Calculated properties

According to DFT (PBE), TaCu (space group R-3m) has a volume of 15.7 Å³/atom. According to DFT (PBEsol), ScInO3 (space group R3c) (at 3 GPa) has a volume of 12.0 Å³/atom. At the GLLB-SC level, Ga2PAs (space group P3m1) (+3% biaxial strain in the (0001) plane) shows a hole mass (harmonic mean over directions) of 0.191 m_e. At the r2SCAN+SOC level, t-hafnium oxide (remark: without LO-TO splitting) shows a highest zone-center phonon frequency of 677 cm-1. Measurements on HfO2 (P21/c) find a highest zone-centre phonon of 773 cm⁻¹ (Raman scattering). According to r2SCAN meta-GGA, WHfO4 (space group Pmn21) has a formation energy of -2.74 eV/atom. According to PBE+D3, Ba3In2O3Se3 (space group Imm2) has a mean electron effective mass of 0.33 m_e. At the HSEsol level, a 2D sheet of Sc2SeTe2 shows a calculated band gap of 1.26 eV. According to SevenNet-l3i5 (machine-learned potential), Sc2ZrSiO7 (space group Cm) (remark: without LO-TO splitting) has a highest zone-center phonon frequency of 990 cm-1. According to DFT (PBEsol), NiCu2Zn (space group P4/mmm) has a volume of 11.4 Å³/atom. Measurements on NiCu2Zn (P4/mmm) find a volume of 12.01 Å³/atom (diffraction). According to PBE+U, Gd2CuGe2O8 (space group Cm) has a lattice constant a of 9.726 Å, a lattice constant b of 15.25 Å, a lattice constant c of 5.203 Å and a β of the conventional cell of 120.2 °. At the DFT (PBEsol) level, Al4SbPAs2 (space group Pm) (+1.5% uniaxial strain along [001], other dimensions held) shows a lowest optical phonon at the zone centre (negative if imaginary) of 54.16 cm⁻¹. According to rigid-ion Morse (force field), high-temperature clinoenstatite (magnesium metasilicate) (+2% uniaxial strain along [010]) has a volume of 11.2 Å³/atom. In experiments on unstrained MgSiO3 (Pbca), the volume is 10.43 Å³/atom (diffraction). At the PBE+U level, Bi2Fe4O9 (space group P21/c) shows a largest spin moment on one atom of 4.290 μB. Experiment gives Bi2Fe4O9 (Pbam) an ordered moment of 3.52 μB (single crystal, for Fe, 15 K, single-crystal neutron diffraction). At the PET-OMat-S (machine-learned potential) level, Al3In (space group I4/mmm) (-2% biaxial strain in the (001) plane) shows a volume of 19.0 Å³/atom. According to MS2, MnZn3 (space group P4/mmm) has a net magnetic moment of 0.00 μB/atom. According to DFT (PBEsol), α-LiH2N has a lattice constant a of 4.904 Å, a lattice constant c of 10.24 Å, a density of 1.239 g/cm³, a mean distance to the nearest neighbour of 1.295 Å, a shortest distance from H to its first shell of neighbours of 1.036 Å and a longest distance from H to its first shell of neighbours of 1.038 Å. As measured, LiH2N (I-4) has a = 5.034, c = 10.256 Å (tetragonal) and a density of 1.18 g/cm³ (given as specific gravity).